Pt4Te [P-421c, #114] by LAK (remark: doubtful: it includes the strain energy of another functional's geometry) -> enthalpy of formation 0.03 eV/atom
Ba2Pd2TeSeO12 [C2, #5] by HSE06 -> atomic volume 14.6 A^3/atom
A15 trivanadium silicide by optB86b-vdW -> average DOS within approximately ±0.2 eV of the Fermi level 1.565 states/eV per atom
silver antimony disulfide (AgSbS2) [Pnma, #62] by PET-OMat-S+D3(BJ) (machine-learned potential) -> atomic volume 22.8 A^3/atom [lab value: AgSbS2 (C2/c): volume 23.17 Å³/atom (diffraction)]
BiSb3P4O4 [P1, #1] by rVV10 (remark: without LO-TO splitting) -> ω_max(Γ) 982 cm-1
Sc2S2Te [Immm, #71] by LDA -> calculated lowest direct bandgap 1.140 eV
As4GeS8 [F-43m, #216], under 3 GPa by rSCAN -> atomic volume 21.4 A^3/atom
ordered Ga0.375Al0.625As0.375Sb0.625 [R3m, #160] by PET-OMat-S (machine-learned potential) (remark: without LO-TO splitting) -> ω_max(Γ) 352 cm-1